Formula & Space group & Theory & Result & measured \\
\hline
monoclinic BiMgO$_{5}$V & #14 & r2SCAN meta-GGA & B$_{0}$ 79 GPa & - \\
orthorhombic Co$_{2}$Hf$_{3}$Rh & #65 & r2SCAN meta-GGA & Fermi-level density of states g(E$_{F}$) in the presence of SOC 0.48 per eV per atom; cohesive energy E$_{c}$ including the spin-orbit interaction 6.01 eV per atom & - \\
tetragonal AgCu$_{4}$Sb$_{3}$Sr$_{2}$ & #115 & r2SCAN meta-GGA & d$_{NN}$(Cu–Sb) 2.56 Å; d$_{NN}$(Cu–Ag) 2.63 Å; d$_{NN}$(Sr–Sb) 3.39 Å & - \\
monoclinic C$_{3}$Gd$_{2}$Re$_{2}$ & #12 & r2SCAN meta-GGA & ħω_p 2.59 eV; r.m.s. Fermi speed 3.17 ×10⁵ m/s; ρ$_{0λ}$ product 27.2 ×10⁻¹⁶ Ω m²; smallest principal plasma frequency 1.81 eV; largest principal plasma frequency 3.32 eV; ρλ product along the best axis 20.1 ×10⁻¹⁶ Ω m² & - \\
monoclinic Ag$_{2}$BaSe$_{2}$SiTe$_{2}$ & #5 & r2SCAN+rVV10 & stiffness coefficient c$_{46}$ -4.0 GPa & - \\
triclinic Cr$_{2}$MgO$_{10}$P$_{2}$ & #1 & r2SCAN+U & E$_{form}$ -2.4 eV per atom & - \\
Ca3Y9Al18CrSiO48 & P1 & r2SCAN+U & m$_{e}$* (DOS) 14 m₀; conduction band effective density of states N$_{c}$ at 300 K 1.3e+21 cm⁻³; energy difference from the first conduction band to the next with the same spin 0.00 eV; energy offset to the CBM of the other spin channel 1.14 eV; effective mass (holes) 15 m₀; density of states effective mass of holes 6.0 m₀ & - \\
CsBaTa6Cl18 & P-31c & r2SCAN+rVV10 & zz component of the Cs electric-field-gradient tensor in its principal axis system 3.55 ×10²¹ V/m²; η$_{Q}$(Cs) 0.00; magnitude of C$_{Q}$(Cs) 0.295 MHz; position of the highest-frequency peak in the cesium NQR spectrum 0.063 MHz; zz component of the Ba electric-field-gradient tensor in its principal axis system 1.22 ×10²¹ V/m²; η$_{Q}$(Ba) 0.00 & - \\
hexagonal B$_{2}$Mo & #194 & r2SCAN meta-GGA & rigidity modulus 236 GPa; modulus of elasticity in tension 565 GPa; Poisson's ratio 0.20; mass per unit volume 7.13 g/cc; bulk modulus −V(∂P/∂V) 311 GPa; A^U 0.02 & B2Mo (R-3m): bulk modulus 314 GPa (powder, synchrotron XRD in diamond anvil cell to 24.1 GPa); B2Mo (hexagonal, P6/mmm): density 7.8 g/cm³; B2Mo (phase not stated): Young's modulus 569 GPa \\
monoclinic Ba$_{4}$Br$_{4}$Ir & #12 & r2SCAN+rVV10 & real dielectric function ε$_{1}$(633 nm) 6.0; imaginary dielectric function ε$_{2}$(633 nm) 1.1 & - \\
Ba2PbSbAs & P21/m & r2SCAN+rVV10 & V/N 39 Å³ per atom & - \\
hexagonal As$_{3}$Si$_{3}$Ti$_{10}$ & #189 & r2SCAN meta-GGA & reflectivity for light of wavelength 450 nm 47 %; reflectivity for light of wavelength 550 nm 54 %; reflectivity for light of wavelength 633 nm 50 %; reflectivity for light of wavelength 650 nm 52 % & - \\